With DFT-PBEsol, we obtain for K2WAuF6 (Fm-3m) (remark: doubtful: a missing or small moment may come from starting with too little spin, or none) a computed band gap of 0.0 eV.
With HSEsol, we obtain for an ultrathin sheet of ordered InTe0.5Se0.5 a computed band gap of 1.8 eV.
Calculations on ordered Ga0.5Al0.5P0.5Sb0.5 (Pmm2) with DFT-PBE yield a computed band gap of 0.3 eV.
With PBEsol+D3, we obtain for In3As2Sb (P1) (+2.25% (010) biaxial strain) a computed band gap of 0.0 eV.
With HSE06@PBE, we obtain for In2Ga2Se3Te (Cm) (+3% biaxial strain in the (100) plane) (remark: doubtful: the step to a band edge, which was taken from another method's bands, may not hold here) a computed band gap of 0.0 eV.
With GW (G0W0 from PBE), we obtain for GeSi2 (I-4m2) a computed band gap of 1.0 eV.
With DFT-PBEsol, we obtain for ordered W0.25Mo0.75Te2 (Pmm2) a computed band gap of 0.8 eV.
Calculations on ordered Sn0.5Ge0.5O (Cmc21) with DFT-HSE06 yield a computed band gap of 2.2 eV.
Calculations on Pb2HfNbO6 (P4mm) (at 9 GPa) with DFT-r2SCAN yield a computed band gap of 0.0 eV.
Calculations on In3Ga3S2Se4 (Cm) with HSE06@PBE yield a computed band gap of 1.5 eV.
Calculations on HfSnO4 (Cmmm) (+2.4% uniaxial strain along [100], other dimensions held) with HSE06@PBE yield a computed band gap of 3.9 eV.
Calculations on sodium zinc orthosilicate (Na2ZnSiO4) (Pc) (under biaxial strain of +2.4% in the (001) plane, other dimensions fixed) with DFT-PBE yield a computed band gap of 3.0 eV.
Calculations on MgCdZnO3 (P3m1) with GW (G0W0 from PBE) yield a computed band gap of 2.4 eV.
With DFT-PBE, we obtain for PbAl2HfO6 (Imm2) a computed band gap of 3.0 eV.
With DFT-PBE, we obtain for ScPb2BiO6 (Fm-3m) (cell parameters taken from ScPb2TaO6) (remark: doubtful) a computed band gap of 2.3 eV.
With HSE06@PBE, we obtain for KBe2BO3F2 (R32) (at 5 GPa) a computed band gap of 9.4 eV.
With WC, we obtain for Cr6GaPb (Pm-3) a computed band gap of 0.0 eV.
Calculations on InGa2As3 (Imm2) with PBEsol+SOC yield a computed band gap of 0.0 eV.
Calculations on ordered Cs0.5Rb0.5Ga3 (Cm) (applied [010]–[100] shear of +1.8%) with revPBE (remark: doubtful: the k-points may have missed a band edge, or a crossing of bands) yield a computed band gap of 0.3 eV.
With HSE03, we obtain for YAlO3 (R-3) a computed band gap of 6.3 eV.
With PW91, we obtain for CdSnS2 (P4/mmm) a computed band gap of 0.0 eV.
With DFT (LDA), we obtain for GaAlO3 (R3m) a computed band gap of 3.2 eV. As measured, GaAlO3 (alloy, R-3c) has a band gap of 6.45 eV (film, XPS energy-loss onset).
With DFT-PBE, we obtain for an ultrathin sheet of MoNbS4 a computed band gap of 0.0 eV.
Calculations on In9Ga3Se6TeS5 (P31m) (-3% biaxial strain in the (0001) plane, other dimensions held) with PBE0@PBE yield a computed band gap of 2.5 eV.